Calculated properties

ZrSe$_2$ (zirconium diselenide) in P-3m1, trigonal | HSE06 | calculated direct band gap: 1.88 eV | calculated fundamental gap including spin–orbit effects: 0.95 eV | mass per unit volume: 4.89 g/cm³ | energy relative to the most stable decomposition products: -145 meV per atom; vs measured: smallest direct gap = 1.61 eV, band gap = 1.1 eV (1T), density = 5.48 g/cm³ (hexagonal)
EuAl in Pmmn, orthorhombic | r2SCAN | mass per unit volume: 5.52 g/cm³ | energy relative to the most stable decomposition products: -13 meV per atom | E$_{coh}$: 3.24 eV/atom | DOS(E$_F$): 0.72 per eV per atom
Sr$_6$Mn$_2$TiGe$_3$O$_{18}$ in P3m1, trigonal | r2SCAN | rigidity modulus: 130 GPa | Young's modulus: 318 GPa
BiSb$_3$Te$_3$ in R-3m, rhombohedral, point defect V$_{\mathrm{Te}}^{0}$, Te-rich | r2SCAN+rVV10 | formation enthalpy: 1.62 eV
(111) Ti$_6$Al$_2$O surface in Fm-3m, cubic | r2SCAN | work function Φ: 4.37 eV
(110) Si$_{15}$C$_{12}$N$_4$ surface in I-43m, cubic | r2SCAN | E$_{surf}$: 3.07 J m-2
Na2HI in Cmcm | HSE06 | calculated energy band gap: 4.50 eV
GaAl4As5 in I-4 | r2SCAN+rVV10 | net magnetic moment μ: 0.00 Bohr magnetons per atom
Ni$_2$Pt in I4/mmm, tetragonal | r2SCAN | atomic volume: 12.3 Å³ per atom
Ru$_3$Ir in P6$_3$/mmc, hexagonal | r2SCAN | compression modulus: 353 GPa
Pr$_2$Si$_2$S$_7$ in P2$_1$/c, monoclinic | r2SCAN | formation energy per atom: -1.48 eV/atom
fluorite-type cobalt disilicide | r2SCAN | rigidity modulus: 80 GPa | Young's modulus: 212 GPa; vs measured: Young's modulus = 160 GPa
WP8O12 in R-3m | r2SCAN | rigidity modulus: 27 GPa | Young's modulus: 63 GPa
InSiAsO$_6$ in P312, trigonal | r2SCAN+rVV10 | compression modulus: 217 GPa
TmV$_{31}$C$_{31}$H in C2/m, monoclinic | r2SCAN (remark: 4f levels left out) | calculated energy band gap: 0.00 eV
Y$_6$Hf$_5$N$_9$ in R-3m, rhombohedral | r2SCAN | rigidity modulus: 132 GPa | Young's modulus: 320 GPa
InAl$_2$BO$_6$ in Pnma, orthorhombic | r2SCAN | calculated direct band gap: 4.37 eV
PdRb₈I₆ in Pm3̄m, (210) face | r2SCAN+rVV10 (remark: perhaps lowered by a distortion) | E$_{surf}$: 0.25 J m-2
Pt$_2$ZnAl$_2$Si in P-4m2, tetragonal | r2SCAN | formation energy per atom: -0.74 eV/atom
Zr$_5$In$_7$Ga$_5$Sn$_3$ in I4/m, tetragonal, point defect H$_{\mathrm{i}}$ | r2SCAN | E$_{bind}$ (single H interstitial): -0.76 eV | ΔV$_{rel}$(H_i): 5.6 Å^3 | change in total magnetic moment of the cell on adding one H atom: 0.00 μ_B
Na$_2$MgB$_4$C$_4$ in P2/c, monoclinic | G0W0 from r2SCAN | bandgap calculated with G0W0: 2.02 eV
NaFe$_4$Ge$_2$ in P4$_2$/mnm, tetragonal | r2SCAN | atomic volume: 15.1 Å³ per atom
FeNbO$_4$ (iron(III) niobate) in Cc, monoclinic, (010)-oriented surface | r2SCAN | E$_{vac}$ − E$_{VBM}$: 7.17 eV
Zr$_2$B$_3$ in Cmcm, orthorhombic, isolated Cu impurity | r2SCAN | enthalpy of dissolution per Cu atom: 0.82 eV | E$_{sol}$(Cu) at the solubility limit: 1.21 eV | lattice volume change per dissolved copper atom: 9.1 Å^3 | ΔH$_{sol}$(saturation) − ΔH$_{sol}$(elemental reference): 0.38 eV